## InSmBa2Se5 (space group Cmc21)
PBEsol results
V/N: 29.2 Å³/atom
expt.: volume = 29.67 Å³/atom (153 K, diffraction)